First-principles data

[OFR2] Au2Pd3Zr (space group Cmmm), -1% biaxial strain in the (001) plane: near-Fermi-level density of states (DOS, window half-width ≈ 0.2 eV) = 0.359 states/eV per atom, elastic strain energy = 2.063 meV/atom, mean in-plane normal stress in the tension-positive convention = -2.235 GPa
[r2SCAN+SOC] C2GeSi2Sn (space group P3m1): near-Fermi-level density of states (DOS, window half-width ≈ 0.2 eV) = 0.121 states/eV per atom
[MS1] AlPdRhZr (space group I-4m2): calculated energy band gap = 0.00 eV
[HSE06] GaAl2P3 (space group P3m1), -2.4% uniaxial strain along [0001]: calculated energy band gap = 2.06 eV
[r²SCAN] TeZn (space group P6_422), -0.8% uniaxial strain along [1-100]: average transverse strain = 0.200 %
[PBEsol0] CrRbS2 (space group R3m), -1% biaxial strain in the (10-10) plane: maximum local spin moment = 3.006 Bohr magnetons, elastic strain energy = 1.773 meV/atom, mean in-plane normal stress in the tension-positive convention = -1.380 GPa
[HISS+SOC] Cu2S3Si (space group Cmc2_1): calculated energy band gap = 2.76 eV; vs experiment: Cu2S3Si (Cc): band gap 2.56 eV (powder)
[PBEsol] C2Mg (space group P4_2/mnm): direction-averaged optical dielectric constant = 4.286, directionally averaged long-wavelength refractive index = 2.070, refractive index difference n_e − n_o = -0.170